First-principles data

Task: estimate the GW (G0W0@PBEsol) result for wurtzite zinc selenide (space group P63mc).
Answer: calculated lowest direct bandgap 2.359 eV
In the lab, it shows a band gap of 2.8 eV (wurtzite).

Task: estimate the PBE+D3(BJ) result for disilicon dinitride oxide (space group Cmc21) (uniaxial strain ∥ [001]: +1%, transverse dimensions constant).
Answer: calculated lowest direct bandgap 4.960 eV

Q: What does rSCAN give for SnSi2O6 (space group C222) (constrained to the GeSi2O6 lattice)?
A: The calculated lowest direct bandgap is 3.934 eV.

Task: estimate the HSEsol result for alpha-sodium hydroxide (space group Cmcm).
Answer: calculated lowest direct bandgap 4.408 eV

Task: estimate the PBEsol+D3(BJ) result for zinc blende aluminum phosphide (space group F-43m) ((001) biaxial strain, ε = +1.6%).
Answer: calculated lowest direct bandgap 3.126 eV
Experiment gives unstrained AlP (cubic, F-43m) a smallest direct gap of 3.6 eV (4.2 K, at Γ point).

Q: What does BLYP give for a free-standing 2D crystal of TiSSe (under an in-plane biaxial strain of +1.2%) (remark: doubtful: the gap is so narrow that the bands may be crossed or inverted)?
A: The calculated lowest direct bandgap is 0.242 eV.

Task: estimate the HSE06@PBE result for ZnSnF6 (space group Pm) (+2% biaxial strain in the (100) plane, other dimensions held).
Answer: calculated lowest direct bandgap 3.986 eV

Task: estimate the LDA result for Ti2N2O (space group Cmc21) ([100]–[001] shear strain: +1.2%).
Answer: calculated lowest direct bandgap 2.064 eV

Task: estimate the PBE+D3(BJ) result for KTlO2 (space group R-3m).
Answer: calculated lowest direct bandgap 1.023 eV

Q: What does PBE0 give for willemite-II silicon nitride ((001) biaxial strain, ε = -0.5%)?
A: The calculated lowest direct bandgap is 6.486 eV.
Experiment gives unstrained Si3N4 (Fd-3m) a band gap of 4.85 eV (powder, soft X-ray emission and absorption).

Q: What does LDA give for orthorhombic lanthanum tantalate?
A: The calculated lowest direct bandgap is 3.307 eV.

Task: estimate the PBEsol result for magnesium titanate (space group I4/mcm).
Answer: calculated lowest direct bandgap 2.305 eV
In the lab, MgTiO3 (R-3) shows a band gap of 3.7 eV (298 K).